{"compound": "MgZn2(AsO4)2", "space_group": "P21/c", "method": "hybrid DFT (HSE06)", "V/N [Å^3/atom]": 13.4}
{"compound": "NbWMo", "space_group": "Fmm2", "method": "Meep, on r2SCAN", "photomask dense-line image contrast [%]": 89.8, "two-pitch best-focus delta of the mask [nm]": 12.7}
{"compound": "PbNb₆Te₈", "space_group": "P3̄", "method": "DFT (r2SCAN)", "G [GPa]": 45, "E [GPa]": 112}
{"compound": "BeZnSn2As4", "space_group": "I-42m", "method": "Boltzmann equation in r2SCAN+rVV10", "proportion of κ_L due to wave-like phonon tunnelling at 300 K (Boltzmann equation, r2SCAN) [%]": 0.46, "ratio of κ_L in the most conductive direction to that in the least conductive at 300 K (Boltzmann transport, r²SCAN)": 1.24, "lattice contribution to the thermal conductivity along the least conducting axis at 300 K, calculated by solving the BTE with the r²SCAN functional [W/m·K]": 17.68, "mean phonon Γ/ω at 300 K (r2SCAN BTE) [%]": 0.50, "direction-averaged lattice thermal conductivity κ_L at 300 K from dispersion-corrected r2SCAN [W/m·K]": 20.5}
{"compound": "Ti3SnC2 MAX phase", "space_group": "P63/mmc", "method": "DFT (r2SCAN)", "average interband ε_2 from 800 to 2500 nm": 29.9, "average C_abs/V of a small sphere in water (λ = 700–1350 nm) [μm² per μm³]": 5.4, "average C_abs/V of a small sphere in water (λ = 400–700 nm) [μm² per μm³]": 12.4}
{"compound": "BiTaO₄ (bismuth orthotantalate)", "space_group": "Pnna", "method": "G0W0 from r2SCAN, with spin-orbit coupling where it matters, at 300 K", "G0W0 electron density-of-states effective mass [m0]": 2.59}
{"compound": "GaAl3N4", "space_group": "Pm", "method": "DD-RSH-CAM with spin-orbit coupling", "calculated band gap [eV]": 5.69, "measured": "Al0.75Ga0.25N (alloy, wurtzite, P63mc): band gap = 5.25 eV (film, 300 K, deep-UV photoluminescence)"}
{"compound": "NaCuGe", "space_group": "I4/mmm", "method": "DFT (r2SCAN)", "total magnetic moment per atom [μ_B/atom]": 0.00}
{"compound": "Cu₃TaTe₂Se₂", "space_group": "Cmm2", "method": "hybrid DFT (HSE06)", "calculated band gap [eV]": 1.82}
{"compound": "Y2NS", "space_group": "R-3m", "method": "hybrid DFT (HSE06)", "remark": "without scattering by electrons; metallic, and in good metals electrons carry most of the heat; the lattice part leaves out scattering by electrons, so may be too high", "a-axis lattice thermal conductivity at 300 K (BTE, HSE06) [W/m·K]": 17.51, "lattice contribution to the thermal conductivity along b at 300 K (Boltzmann transport, HSE06 hybrid functional) [W/m·K]": 17.51, "HSE06 lattice thermal conductivity κ_lat in the c direction at 300 K from the phonon Boltzmann equation [W/m·K]": 17.44, "direction-averaged LTC in the isotopically pure limit at 300 K (phonon BTE at the HSE06 level) [W/m·K]": 17.56, "phonon thermal conductivity in the direction of highest conductivity at 300 K from HSE06 Boltzmann transport calculations [W/m·K]": 17.51}
{"compound": "Ir₂AuBe₃", "space_group": "P4/mmm", "method": "r2SCAN, from the Fermi surface", "directionally averaged Drude plasma energy [eV]": 6.68}
{"compound": "monoclinic SiP2O7", "space_group": "P21/c", "method": "BSE on r2SCAN", "X-ray linear dichroism (XLD) at the phosphorus K edge [Mb]": 0.87, "Bethe-Salpeter exciton binding energy E_b of the first P 1s absorption peak [eV]": 2.1}